According to DFT-PBEsol, B2 CuTi (space group Pm-3m, cubic) has a formation energy of -0.05 eV per atom. Experiment gives CuTi (P4/nmm) a formation enthalpy of -19.2 kJ/mol (powder, high-temperature calorimetry). According to DFT-PBE, B2 AlCo (space group Pm-3m, cubic) has a density of states within about 0.2 eV of the Fermi level of 0.443 states/eV per atom and a mean Fermi velocity of 3.066 10⁵ m/s. At the DFT-PBE level, bct C (space group I4/mmm, tetragonal) shows a volume of 6.1 Å³ per atom. In the lab, C (Fd-3m) shows a volume of 5.67 Å³/atom (303 K, diffraction). At the MACE-MPA-0 (machine-learned potential) level, SnSi4C5 (space group Imm2, orthorhombic) (+0.5% (001) biaxial strain) shows an energy relative to the unstrained cell of 0.582 meV/atom and a mean in-plane stress, positive in tension of 1.610 GPa. According to HSE06@PBE, Cs2HfF6 (space group P-3m1) has a calculated smallest direct gap of 10.04 eV. At the DFT-PBE level, Ge2N2O (space group Cmc2_1, orthorhombic) (-2% (010) biaxial strain) shows a lattice constant a of 9.270 Å, a lattice constant b of 5.896 Å, a lattice constant c of 5.089 Å, a density of 4.519 g/cm³, a mean distance to the nearest neighbour of 1.808 Å and a shortest distance from O to its first shell of neighbours of 1.788 Å. In the lab, Ge2N2O (Cmc21) shows a = 9.312, b = 5.755, c = 5.105 Å (diffraction, on the paper's own axes). At the DFT-PBE level, NbWTe4 (space group P-6m2) (remark: doubtful: it includes the strain energy of another functional's geometry) shows a formation energy of -0.25 eV per atom. At the DFT-PBE level, rutile HfO2 shows a shear modulus (Hill average) of 100.9 GPa, a Young's modulus (Hill average) of 260.4 GPa, an elastic constant C11 of 260.9 GPa, an elastic constant C13 of 139.8 GPa and an elastic constant C33 of 450.0 GPa. As measured, HfO2 (P21/c) has a shear modulus of 109.2 GPa (powder, sonic resonance at room temperature) and a Young's modulus of 283.6 GPa (powder, sonic resonance at room temperature). According to PET-OMat-S (machine-learned potential), Zr3Ta3Sb2 (space group Pmm2, orthorhombic) has a lowest optical phonon at the zone centre (negative if imaginary) of 63.00 cm⁻¹. At the SevenNet-0+D3(BJ) (machine-learned potential) level, Cu7InO4 (space group P2/m, monoclinic) (remark: doubtful: it relaxed to a cell whose proportions differ from the given one's by over 8%) shows a volume of 13.1 Å³ per atom. According to mBJ, Ti2La3N3O4 (space group Immm, orthorhombic) has a calculated smallest direct gap of 1.851 eV. At the AM05 level, NbTaNa2O6 (space group P4/m, tetragonal) (+3% (001) biaxial strain) shows a calculated smallest direct gap of 1.784 eV.